DFT results

Rb₂ReI₆(111) in Fm3̄m, #225, 13.0 Å slab / TASK (remark: not the ground state) / largest spin moment on one atom 2.853 μB
GdO₂ in C2/m, #12 / DFT-PBEsol / largest spin moment on one atom 6.849 μB
HoTlS₂(112̄0) in R3̄m, #166, 4.0 Å slab / DFT (r2SCAN) (remark: not the ground state) / largest spin moment on one atom 3.954 μB
MnSnF₆ in P1̄, #2 / LDA+U / largest spin moment on one atom 4.664 μB
MgMn2F6 in R-3 / DFT (r2SCAN) / largest spin moment on one atom 4.367 μB
CuZnP₂O₇ in C2, #5 / AM05 / largest spin moment on one atom 0.597 μB
YCoF₅ in C2/c, #15 / DFT-PBEsol / largest spin moment on one atom 2.607 μB
CaNi₂P₂O₈ in R3̄, #148 / DFT (r2SCAN) / largest spin moment on one atom 1.699 μB
AgCoF₄ in Cmmm, #65 / vdW-DF2 (remark: not the ground state) / largest spin moment on one atom 2.650 μB
cesium manganese tribromide in P6₃/mmc, #194 / DFT (r2SCAN) (remark: not the ground state) / largest spin moment on one atom 4.599 μB; vs expt.: ordered moment 3.3 μB (for Mn, extrapolated to 0 K, by neutron scattering)
beta-HCoO₂(112̄0), 11.4 Å slab / DFT-PBEsol / largest spin moment on one atom 1.789 μB
LiLa₂ReO₆(010) in P2₁/c, #14, 11.3 Å slab / DFT (r2SCAN) (remark: doubtful: differences from other cells or methods may come from unequal k-meshes, smearings or other settings) / largest spin moment on one atom 1.552 μB
GdTl₉Te₆ in I4/m, #87 / DFT-PBEsol / largest spin moment on one atom 6.923 μB
InGa3Al4P8 in R3m, neutral P vacancy (site 8 of 8), 48-atom cell / DFT (r2SCAN) / largest spin moment on one atom 0.123 μB
wolframite-type magnesium tungsten oxide, Re-on-W substitution, 1 out of 4 / DFT (r2SCAN) (remark: doubtful: two programs disagree under PBEsol) / largest spin moment on one atom 0.461 μB
SrRhF₆(112̄0) in R3̄m, #166, 10.8 Å slab / HISS / largest spin moment on one atom 0.727 μB
Ta2VO6 in P-31m, (11-20) surface, 10.3 Å film / HSE12s / largest spin moment on one atom 2.664 μB
K₂PuCl₆ in C2/m, #12 / DFT (r2SCAN) / largest spin moment on one atom 4.332 μB
potassium manganese trifluoride, (100) film, thickness ≈ 9 Å, Br substituted for the outermost F / DFT-PBEsol / largest spin moment on one atom 4.337 μB
silver dicyanamide in Pnma, #62, Mo-on-Ag substitution, 1 out of 8 / r2SCAN+rVV10 (remark: doubtful: differences from other cells or methods may come from unequal k-meshes, smearings or other settings) / largest spin moment on one atom 2.490 μB
WCo2Pt in I-4m2, (100) surface, 3.7 Å film / PBEsol+SOC (remark: doubtful: the result may owe much to the strain of another method's geometry) / largest spin moment on one atom 1.637 μB
FeTeO3F in P21/c, (001) surface, 6.2 Å film / r2SCAN+rVV10 (remark: not the ground state) / largest spin moment on one atom 3.848 μB
ferrous fluoride(100) in C2/m, #12, 7.7 Å slab / hybrid DFT (HSE06) (remark: not the ground state) / largest spin moment on one atom 3.628 μB
gamma-nickel(II) orthosilicate / SCAN0 / largest spin moment on one atom 1.756 μB; vs expt.: Ni2SiO4 (Pnma): ordered moment 2.08 μB (for Ni, 2 K, neutron powder diffraction)